{"compound": "Cs₂SnPbCl₆", "space_group": "P4/mmm", "system": "+2% (001) biaxial strain, out-of-plane dimension fixed", "method": "HSE06", "calculated smallest direct gap [eV]": 1.894}
{"compound": "Hf₃Se₅S", "system": "freestanding sheet, biaxial strain ε∥ = +1.6%", "method": "PBE", "calculated smallest direct gap [eV]": 1.565}
{"compound": "ordered Cd₀.₅Zn₀.₅F₂", "system": "freestanding sheet, ε = +3.6% along the shortest lattice translation, zero transverse strain", "method": "HSE06@PBE", "calculated smallest direct gap [eV]": 6.313}
{"compound": "ordered CdS₀.₅Se₀.₅", "space_group": "R3m", "method": "vdW-DF", "calculated smallest direct gap [eV]": 0.558}
{"compound": "Sc4InN5", "space_group": "R-3m", "system": "+1.6% biaxial strain in the (0001) plane, other dimensions held", "method": "r²SCAN", "calculated smallest direct gap [eV]": 1.902}
{"compound": "rock-salt InN", "space_group": "Fm-3m", "method": "SCAN", "calculated smallest direct gap [eV]": 1.260, "experiment": "InN (P63mc): band gap 0.7 eV (300 K, direct)"}
{"compound": "ordered Sc₀.₄In₀.₄Al₀.₁Ga₀.₁N", "space_group": "Pm", "method": "r²SCAN", "calculated smallest direct gap [eV]": 2.242}
{"compound": "AgLi₃H₈N₄", "space_group": "I4̄", "system": "at the lattice parameters of NaLi₃H₈N₄", "method": "PBEsol", "calculated smallest direct gap [eV]": 1.952}
{"compound": "BiScO3", "space_group": "P3m1", "method": "PBE", "calculated smallest direct gap [eV]": 1.450}
{"compound": "ordered CdS₀.₇₅Se₀.₂₅", "space_group": "P3m1", "method": "r²SCAN", "calculated smallest direct gap [eV]": 1.271}
{"compound": "ZnGeN₂", "space_group": "Pna2₁", "system": "at the lattice parameters of ZnSiN₂", "method": "HSE06@PBE", "calculated smallest direct gap [eV]": 3.951, "experiment": "unstrained ZnGeN2 (orthorhombic, Pna21): band gap 3.3 eV"}
{"compound": "ordered AlAs₀.₂₅Sb₀.₇₅", "space_group": "P4̄m2", "system": "at the lattice parameters of Ga₄AsSb₃", "method": "PBE", "calculated smallest direct gap [eV]": 0.875}
{"compound": "MgCd₅S₃Te₃", "space_group": "Pm", "system": "biaxial ε∥ = +3.6%, (001) plane", "method": "r2SCANh", "calculated smallest direct gap [eV]": 1.554}
{"compound": "HfNBr", "system": "sheet", "method": "PBE", "calculated smallest direct gap [eV]": 2.166}
{"compound": "BaSrTi2O6", "space_group": "Fm-3m", "system": "+1% uniaxial strain along [110], other dimensions held", "method": "r²SCAN", "calculated smallest direct gap [eV]": 2.171, "experiment": "BaSrTi2O6 (alloy, Pm-3m): smallest direct gap 3.96 eV (film, optical transmittance)"}
{"compound": "cubic BaZrO3", "space_group": "Pm-3m", "system": "-1.2% uniaxial strain along [111]", "method": "HSE06@PBE", "calculated smallest direct gap [eV]": 5.186, "experiment": "unstrained BaZrO3 (cubic perovskite, Pm-3m): smallest direct gap 4.86 eV (UV-visible transmittance)"}